First-principles data

Task: estimate the WC result for AlMnNiPd in P4mm (remark: doubtful: it includes the strain energy of another functional's geometry).
Answer: formation energy -0.42 eV/atom

In experiments on Ag2O4S (Fddd), the formation enthalpy is -716 kJ/mol (298.15 K, evaluated thermochemical table).
Q: What does LDA give for orthorhombic Ag2O4S in Fddd (remark: doubtful: it includes the strain energy of another functional's geometry)?
A: The formation energy is -1.03 eV/atom.

Q: What does PET-MAD-S 1.6 (machine-learned potential) give for ordered Hf0.4Zr0.4Ti0.2N in R-3m?
A: The formation energy is -1.95 eV/atom.

Task: estimate the PET-OMat-S (machine-learned potential) result for In2GaP3 in Cmc21.
Answer: formation energy -0.29 eV/atom

As measured, N2OSi2 (Cmc21) has a formation enthalpy of -925 kJ/mol (sinoite, 298.15 K).
Q: What does r²SCAN give for sinoite (N2OSi2) (remark: doubtful: it includes the strain energy of another functional's geometry)?
A: The formation energy is -1.87 eV/atom.

Q: What does LAK give for Fe6Ge2LiSi2 in R3m (remark: doubtful: it includes the strain energy of another functional's geometry)?
A: The formation energy is 0.06 eV/atom.

Task: estimate the PET-OMat-S (machine-learned potential) result for NiPtSi2 in P4mm.
Answer: formation energy -0.48 eV/atom

Q: What does PET-OMat-S (machine-learned potential) give for La2CoNi7Zn2 in P-6m2?
A: The formation energy is -0.29 eV/atom.

Q: What does rev-vdW-DF2 give for a nanosheet of NbS4W in Cm (layer number N = 1)?
A: The formation energy is -1.01 eV/atom.

Q: What does r²SCAN give for PtSSe5Sn2 in Cm (remark: doubtful: it includes the strain energy of another functional's geometry)?
A: The formation energy is -0.45 eV/atom.

Q: What does LDA give for ordered CsCd0.5Hg0.5Cl3 in Fm-3m?
A: The formation energy is -1.55 eV/atom.

Q: What does GGA-PBEsol give for C3NbTa2 in P-62m?
A: The formation energy is -0.16 eV/atom.

Task: estimate the PET-OMat-S (machine-learned potential) result for CoNi2Si6 in P-3m1.
Answer: formation energy -0.41 eV/atom

Q: What does LDA give for a nanosheet of BrClGaNiS2 (remark: doubtful: it includes the strain energy of another functional's geometry)?
A: The formation energy is -0.68 eV/atom.

When LuS (Fm-3m) is measured, the formation enthalpy is -416.6 kJ/mol (powder, 298 K, Knudsen effusion mass spectrometry with Gibbs-Duhem integration).
Q: What does WC give for NaCl-type LuS?
A: The formation energy is -2.05 eV/atom.

Q: What does PET-MAD-S 1.6 (machine-learned potential) give for a nanosheet of ordered Hf0.5Zr0.5SeTe in Pm (layer number N = 1) (remark: doubtful: it includes the strain energy of another functional's geometry)?
A: The formation energy is -1.27 eV/atom.